r2SCAN gives MoAgPt [I4mm, no. 107] a V/N of 16 Å^3/atom.
optPBE-vdW gives AuAlO2 [Pna21, no. 33] a V/N of 14 Å^3/atom.
vdW-DF2 gives CuInS2 [P3m1, no. 156] a V/N of 24 Å^3/atom. When CuInS2 (I-42d) is measured, the volume is 21.22 Å³/atom (diffraction).
r2SCAN gives Pd4AuIn [C2/m, no. 12] a V/N of 16 Å^3/atom.